Computed values

| compound | symmetry | method | calculated band gap [eV] | expt. |
|---|---|---|---|---|
| RbMg(CO3)F | P-62m | DD-r²SCANH with spin-orbit coupling | 9.6 | - |
| Na4NbS2F3 | R3m, no. 160 | HSE06+D3 | 1.8 | - |
| NbB (niobium monoboride) | P6_3/mmc, no. 194 | r²SCAN | 0.0 | NbB (Cmcm): band gap 0 eV (a metal, no gap) |
| TlGeI3 | R3m, no. 160 | r²SCAN | 1.2 | - |
| NaPbI3 | R3c, no. 161 | DD-RSH-CAM with spin-orbit coupling | 2.5 | - |
| K2NiF4-type cesium tetrachlorocadmate | I4/mmm, no. 139 | DD-r²SCANH with spin-orbit coupling | 6.5 | Cs2CdCl4 (Ruddlesden-Popper n=1, I4/mmm): optical gap 4.91 eV (nanostructure, 11 nm, diffuse reflectance UV-vis) |
| Gd2LuPd2 | R-3, no. 148 | r²SCAN | 0.0 | - |
| NaAgBi2S4 | Cmc2_1, no. 36 | HSE | 1.8 | - |
| CuMnBr4 | P2/c, no. 13 | r²SCAN+U+rVV10 | 0.0 | - |
| Ra2BiPaO6 | C2/m | HSE | 4.0 | - |
| NaAu3Se2 | P-3m1 | HSE | 1.6 | - |
| Mg5O3(TeO3)2 | P1 | r²SCAN+rVV10 | 2.8 | - |